Simulation summary

GGA-PBE run on A-La₂O₃ finished: bulk modulus B = 114 GPa; vs experiment: bulk modulus 113 GPa (powder, high-pressure equation of state)
PET-MAD-S 1.6 (machine-learned potential) run on Zn₃Hg₅S₄Se₄ (space group Cm) finished: bulk modulus B = 55 GPa